{"formula": "In4AlSb5", "sg": "I-4m2", "xc": "DFT-HSE06", "cell volume per atom [Å^3/atom]": 33.8}
{"formula": "ScInAl2N4", "sg": "P-4m2", "case": "-1.2% isotropic strain within the (100) plane", "xc": "PET-MAD-S 1.6 (machine-learned potential)", "cell volume per atom [Å^3/atom]": 12.4}
{"formula": "C15 TaV2", "sg": "Fd-3m", "case": "+0.8% biaxial strain in the (111) plane", "xc": "DFT-PBEsol", "cell volume per atom [Å^3/atom]": 14.7, "expt.": "unstrained TaV2 (Fd-3m): volume 15.29 Å³/atom (diffraction)"}
{"formula": "W5Ag", "sg": "Cmmm", "case": "-1% biaxial strain in the (001) plane", "xc": "MACE-MPA-0 (machine-learned potential)", "cell volume per atom [Å^3/atom]": 16.1}
{"formula": "CaAlSi", "sg": "Cmcm", "xc": "PET-OMat-S (machine-learned potential)", "cell volume per atom [Å^3/atom]": 21.0}
{"formula": "Li3MoO3F3", "sg": "R3", "case": "-1% isotropic strain within the (0001) plane", "xc": "r²SCAN+SOC", "cell volume per atom [Å^3/atom]": 10.0}
{"formula": "CsGaGeSeS3", "sg": "P1", "xc": "PET-OMat-S+D3(BJ) (machine-learned potential)", "cell volume per atom [Å^3/atom]": 29.3}
{"formula": "HfTiTa2Ge2", "sg": "P4mm", "xc": "r²SCAN+SOC", "cell volume per atom [Å^3/atom]": 17.6}